When Hf1 N3 Nb1 Ti1(0 1 0) surface (Imm2, no. 44) (d_slab = 8.7 Å) is calculated with PBE, the work function is 2.6 eV. We ran rSCAN on Bi1 Li2 O6 Sb1 (R3, no. 146) and found that its energy of formation is -1.6 eV per atom. We ran rev-vdW-DF2 on Se4 Sn1 Ti1 (C2/m, no. 12) (remark: without LO-TO splitting) and found that its top optical phonon is 260 cm⁻¹. We ran MACE-MPA-0 (machine-learned potential) on a neutral Ta vacancy in Ta2O5 (Cmmm) (28-atom cell, Ta-rich) and found that its defect formation energy is 13.1 eV. We ran PET-OMAD-S+D3(BJ) (machine-learned potential) on ordered In0.5Ga0.5As0.125P0.875 (Pm, no. 6) and found that its longitudinal speed of sound in a polycrystal is 5.040 km/s, its transverse speed of sound in a polycrystal is 2.723 km/s and its elastic Debye temperature is 321.4 K. When Co1 Ni1 Ru1(0 1 0) surface (Imm2, no. 44) (d_slab = 7.1 Å) is calculated with PBEsol, the mean distance to the nearest neighbour is 2.422 Å, the distance between the film's outermost nuclei is 5.231 Å and the shortest distance between two atoms is 2.376 Å. We ran HSE03 on Cd incorporated on the Ga sublattice (Cd(Ga)) in a sheet of Al3 Ga2 In1 Te6 (1 out of 6) and found that its net spin moment of the cell is 1 μB and its largest spin moment on one atom is 0.087 μB. When ordered Sc0.5Ga0.5N(11-20) surface (P3m1, no. 156) (d_slab = 10.1 Å) is calculated with PBEsol, the electron affinity is 2.4 eV. When ordered In0.125Ga0.125Al0.75As (Imm2, no. 44) is calculated with HSE06@PBE, the calculated band gap is 1.8 eV. We ran SevenNet-l3i5 (machine-learned potential) on ordered Hf0.5Ti0.5Si2 (Amm2, no. 38) (remark: without LO-TO splitting) and found that its top optical phonon is 398 cm⁻¹. We ran PET-OMat-S (machine-learned potential) on Ge1 N4 Si2(0 1 0) surface (P21/m, no. 11) (d_slab = 6.0 Å) and found that its surface energy is 2.3 J/m². We ran PET-MAD-S 1.6+D3(BJ) (machine-learned potential) on ordered BiSbSe1.5Te0.5S (Cm, no. 8) and found that its shear modulus (Hill average) is 18.40 GPa, its Young's modulus (Hill average) is 46.62 GPa, its highest zone-centre vibration of the computed cell is 241.4 cm⁻¹ and its energy of mixing from Bi2Sb2Se3Te3 and Bi2Sb2Se3S3 in the Cm structure is 33.94 meV/atom. We ran r²SCAN on Bi incorporated on the Pb sublattice (Bi(Pb)) in Cl6 Pb1 Rb2 (Fm-3m, no. 225) (1 out of 4) and found that its lattice constant a is 10.29 Å, its mean distance from the doped site to its 6 nearest neighbours is 2.598 Å and its change in volume per atom is 0.452 %. We ran PBE+D3(BJ) on Br3 I3 Mg2 Pb1 (Pm, no. 6) and found that its density is 4.939 g/cm³, its mean distance to the nearest neighbour is 2.879 Å, its lattice constant a is 7.036 Å, its lattice constant b is 4.118 Å, its lattice constant c is 20.43 Å and its β of the conventional cell is 95.62 °. When Pb incorporated on the In sublattice (Pb(In)) in Au2 In1 Lu1 (Fm-3m, no. 225) (1 out of 8) is calculated with rVV10 (remark: doubtful: it includes the strain energy of another functional's geometry), the substitution energy is 0.6 eV. We ran PW91 on Al1 Cr1 Mo1(1 1 0) surface (I4mm, no. 107) (d_slab = 11.0 Å) (remark: doubtful) and found that its density of states within about 0.2 eV of the Fermi level is 0.865 states/eV per atom. When a 2D slab of H6 Na2 O6 Sn1 (R-3, no. 148) (thickness of 2 layers) is calculated with PBE+D3(BJ), the electron affinity is 2.1 eV. We ran PBEsol on P incorporated on the Si sublattice (P(Si)) in ordered Sn0.875Si0.125 (P-43m, no. 215) (1 out of 4) and found that its density of states within about 0.4 eV of the Fermi level is 0.137 states/eV per atom. We ran r²SCAN on Ni1 Ru1 Si2 (P21, no. 4) and found that its lattice constant a is 4.563 Å, its lattice constant b is 4.613 Å, its lattice constant c is 4.568 Å, its density is 7.460 g/cm³, its mean distance to the nearest neighbour is 2.364 Å and its β of the conventional cell is 90.08 °. We ran PET-OMAD-S (machine-learned potential) on GeSi3C3Sn (P3m1) (remark: without LO-TO splitting) and found that its top optical phonon is 811 cm⁻¹. We ran PBE on a neutral missing S atom (v(S)) (site 1 of 4) in K1 P2 S7 Sb1 (C2, no. 5) (33-atom supercell) and found that its mean outward shift of the defect site's first shell of neighbours is -0.430 Å and its largest shift of a host atom is 1.302 Å. We ran r²SCAN on In4AlGaAs6 (Cm) and found that its highest zone-centre vibration of the computed cell is 345.6 cm⁻¹. We ran PBE on a 2D slab of Mo3 S5 Se1 (remark: doubtful) and found that its electron affinity is 4.3 eV. When the (010) surface of HfVO4 (Pc) (14.8 Å film) is calculated with PBE, the largest spin moment on one atom is 1.049 μB. When Cl2 N2 Nb1 W1 (Cm, no. 8) is calculated with PBE+D3(BJ), the mean spacing of the layers is 5.511 Å. When a 2D slab of Ni1 P1 S3 (C2/m, no. 12) (1 layer thick) is calculated with SevenNet-0 (machine-learned potential) (remark: not the ground state; doubtful: it includes the strain energy of another functional's geometry), the energy of formation is -0.2 eV per atom. As measured, undoped Pb2WO5 (C2/m) has a band gap of 3.9 eV (powder, UV/Vis reflectance absorption edge). When Ta substituting for W in Pb2WO5 (C2/m) (1 in 4) is calculated with LDA, the calculated widest gap near the Fermi level is 2.775 eV and the calculated gap between filled and empty levels is 0.000 eV. When ordered Sn0.5Ge0.5S2 (P2/m, no. 10) is calculated with PBE+D3(BJ), the density is 4.236 g/cm³, the mean distance to the nearest neighbour is 2.462 Å, the lattice constant a is 5.763 Å, the lattice constant b is 3.537 Å, the lattice constant c is 6.148 Å and the β of the conventional cell is 90.15 °. We ran LDA on perovskite YTiO3 (Pnma, no. 62) and found that its energy of formation is -3.6 eV per atom. When Sn (I41/amd) is measured, the mean surface energy is 0.68 J/m² (solid at melting point). We ran PBEsol on a (0 0 1)-oriented surface of white tin (Sn) (d_slab = 11.3 Å) and found that its surface energy is 0.6 J/m². We ran PBE+D3(BJ) on Sb incorporated on the Te sublattice (Sb(Te)) in ordered MoSe1.5Te0.5 (P-3m1, no. 164) (1 out of 6) and found that its calculated gap between filled and empty levels is 0.000 eV. We ran PBE0@PBE on Ba1 F1 Li1 Te1 (P4/nmm, no. 129) and found that its calculated band gap is 4.1 eV.